Simulation summary

| crystal | symmetry | system | functional | remark | result | expt. |
|---|---|---|---|---|---|---|
| (001)-oriented pyrite-type PbO2 surface | - | slab thickness = 5.4 Å | r²SCAN+rVV10 | - | γ_surf 1.29 J/m^2 | - |
| Zr-Zn-Al-Sn compound Zr4Zn6AlSn5 | Fmmm | - | r2SCAN meta-GGA | - | average distance d_avg from Sn to the 12 nearest atoms 3.010 Å | - |
| Zr-Ti-Fe compound ZrTi2Fe3 | P4/mmm | Va_Fe⁰ (next to 6 Fe, 4 Ti and 4 Zr), 54-atom supercell | r2SCAN meta-GGA | doubtful | density of states within about 0.4 eV of the Fermi energy 0.351 states/eV per atom | - |
| La-Zr-Zn compound La2Zr3Zn2 | R3m | (11-20)-oriented surface, slab thickness = 12.7 Å | r²SCAN+SOC | - | work function φ 3.38 eV | - |
| cadmium indium oxide Cd2In2O5 | R3m | Va_In⁰ (5-fold site), 36-atom simulation cell, with respect to the elemental phases | HSE06 hybrid DFT | doubtful: it includes the strain energy of another functional's geometry | E_form 9.50 eV | - |
| nickel vanadium selenide NiV2Se6 | C2/m | Hf_V, 1-in-6 replacement | rVV10 | - | density of states within about 0.4 eV of the Fermi energy 0.419 states/eV per atom | - |
| cesium gold carbide CsAuC2 | P4/mmm | (110)-oriented surface, slab thickness = 6.7 Å | DFT (PBEsol) | - | γ_surf 0.12 J/m^2 | - |
| Ga3In3PSb5 | Cm | Hg_In (next to 1 P and 3 Sb), 1-in-9 replacement | optB88-vdW | doubtful: it includes the strain energy of another functional's geometry | ΔE_sub 0.84 eV | - |
| Pb3S2Se | P21/m | (010) surface, 8.4 Å film | PET-MAD-S 1.6 (machine-learned potential) | - | γ_surf 0.28 J/m^2 | - |
| lead cadmium tin selenide Pb4Cd3SnSe8 | Pm | Sn_i⁰, 32-atom simulation cell, with respect to the elemental phases | DFT (PBEsol) | doubtful: a label or description may not fit the structure that was computed | E_form 1.72 eV | - |
| potassium lead phosphide KPbP | P63mc | (11-20)-oriented surface, slab thickness = 8.3 Å | r2SCAN meta-GGA | - | theoretical band gap 0.61 eV | - |
| Zr-Ag-In compound Zr5AgIn3 | P63/mcm | Va_Zr⁰ (14-fold site), 36-atom simulation cell, with respect to the elemental phases | DFT-LDA | doubtful: it includes the strain energy of another functional's geometry | E_form 2.85 eV | - |
| (010)-oriented Ga3NAsSb surface | Imm2 | slab thickness = 3.9 Å | DFT (PBEsol) | - | γ_surf 0.38 J/m^2 | - |
| Pt5S4Se5Te | P3m1 | neutral S-on-Pt antisite (site 4 of 5), 45-atom cell, from the pure elements | DFT-LDA | doubtful: it includes the strain energy of another functional's geometry | E_form 1.05 eV | - |
| Hf5MoN6 | P-62m | (10-10) surface, 13.8 Å film | r²SCAN+SOC | - | density of states within about 0.2 eV of the Fermi energy 0.399 states/eV per atom | - |
| GaInAsSb | P3m1 | Pb_In, 1-in-9 replacement | r2SCAN meta-GGA | - | unit-cell edge length a 4.334 Å; unit-cell edge length c 7.138 Å; ⟨d⟩ from the doped site to its 4 NNs 2.839 Å; relative change in mean atomic volume 1.221 % | - |
| HgSnS | P21/m | (010) surface, 11.9 Å film | DFT (PBEsol) | - | γ_surf 0.32 J/m^2 | - |
| indium gallium aluminum arsenide InGa4Al3As8 | Pm | Fe_Ga (site 4 of 4), 1-in-16 replacement | M06-SX | - | theoretical largest eigenvalue gap in the neighborhood of the Fermi level 1.538 eV; theoretical HOMO-LUMO gap 1.538 eV; total spin moment per cell 5 Bohr magnetons; largest single-site spin moment (m_max) 3.818 Bohr magnetons | - |
| Hf-Ni-Cu compound Hf2Ni3Cu4 | C2/m | Sc_Hf, 1-in-8 replacement | HSE06 hybrid DFT | doubtful: it includes the strain energy of another functional's geometry | ΔE_sub -0.14 eV | - |
| Ag2GeSiTe4 | Fmm2 | - | r2SCAN meta-GGA | - | formation energy from the elements -0.04 eV/atom | - |
| 15R-ZnS | R3m | - | DFT (PBEsol) | - | average volume per atom 19.2 Å³ per atom | volume 19.85 Å³/atom (15-layer polytype, diffraction) |
| ruthenium aluminum boride Ru3Al2B2 | Cmmm | - | r2SCAN meta-GGA | - | formation energy from the elements -0.52 eV/atom | - |
| rhodium nickel germanide Rh4Ni3Ge | I4/mmm | - | MACE-MPA-0 (machine-learned potential) | - | average volume per atom 13.0 Å³ per atom | - |
| Ba-Pd-Sn compound BaPdSn | P213 | Sn_i⁰, 24-atom supercell | HSE06 hybrid DFT | - | density of states within about 0.4 eV of the Fermi energy 0.368 states/eV per atom | - |
| magnesium cadmium telluride MgCd3Te4 | P-43m | - | r2SCAN meta-GGA | - | unit-cell edge length a 6.534 Å | - |
| Ga3Mn3PtPd2Ba3 | Cm | - | DFT-LDA | - | magnetic moment per atom 0.84 μ_B/atom | - |
| In5AlAs6 | Pm | neutral As-on-In antisite (site 3 of 5), 24-atom cell | HSE06 hybrid DFT | - | theoretical HOMO-LUMO gap 0.000 eV | - |
| RaCoN3 | C2/m | (010) surface, 6.7 Å film | HISS | doubtful: the run may have ended in a false, metastable or unconverged electronic or spin state | work function φ 2.59 eV | - |
| Nb-Ni-Pt compound Nb4Ni3Pt | Fmm2 | - | PET-OMat-S (machine-learned potential) | doubtful: the cell and its end members may not have kept one structure | energy relative to the composition-weighted average of NbPt and NbNi in their Pmma forms 12.10 meV/atom | - |
| Fe-Al compound FeAl | Imma | (110)-oriented surface, slab thickness = 9.6 Å | DFT-LDA | - | density of states within about 0.2 eV of the Fermi energy 0.946 states/eV per atom; spin polarization near E_F -47.88 %; largest single-site spin moment (m_max) 2.253 Bohr magnetons | - |
| barium silver antimonide BaAgSb | I41md | (100)-oriented surface, slab thickness = 4.7 Å | HSE06 hybrid DFT | doubtful: it includes the strain energy of another functional's geometry | γ_surf 0.57 J/m^2 | - |
| Zn2Cd5Se3Te4 | P1 | Al_Cd (site 5 of 5), 1-in-10 replacement | HSE06 hybrid DFT | - | theoretical largest eigenvalue gap in the neighborhood of the Fermi level 1.315 eV; theoretical HOMO-LUMO gap 0.000 eV | - |